First-principles data

When Ba2PdS (Imma, No. 74) is calculated with DFT (PBEsol), the formation energy is -1.20 eV per atom.
We ran r2SCAN meta-GGA on CeIrAl4Ga2 (P4/mmm) (at 6 GPa) and found that its electronic DOS in a window of about ±0.2 eV centered on the Fermi energy is 0.632 states/eV per atom.
We ran PET-OMat-S (machine-learned potential) on Ni2Ti3Zn (P4/mmm, No. 123) (remark: without LO-TO splitting) and found that its highest phonon wavenumber at q = 0 (without LO–TO splitting) is 275 cm^-1.
We ran PET-OMat-S (machine-learned potential) on FeAu4Cu3 (Pmmm) and found that its formation energy is 0.01 eV per atom.
We ran r2SCAN meta-GGA on F3GaNb (Pm-3m, No. 221) and found that its a-axis lattice constant is 4.239 Å, its density is 4.789 g/cm3 and its mean NN distance is 2.295 Å.
Experimentally, HfS3 (monoclinic ZrSe3-type, P21/m) has a smallest direct gap of 2.3 eV (nanostructure, UV-vis-NIR absorption). We ran optB88-vdW on HfS3 (Cmcm, No. 63) (-1% biaxial strain in the (010) plane) and found that its calculated minimum direct energy gap is 0.906 eV.
We ran r2SCAN meta-GGA on CuAgTlAlS4 (I-4) and found that its directional harmonic mean hole mass ⟨1/mh*⟩⁻¹ is 0.388 m₀.
Experimentally, unstrained AlGeMn (Cu2Sb type, P4/nmm) has an ordered moment of 1.7 μB (for Mn, M(I) site). When C38-type AlGeMn (+1% uniaxial strain along [100], other dimensions held) is calculated with DFT (PBEsol), the electronic DOS in a window of about ±0.2 eV centered on the Fermi energy is 0.577 states/eV per atom, the spin polarization P close to the Fermi level is -46.64 %, the maximum local spin moment is 1.801 μB, the E(ε) − E(0) is 0.859 meV/atom and the uniaxial stress (tension positive) is 1.877 GPa.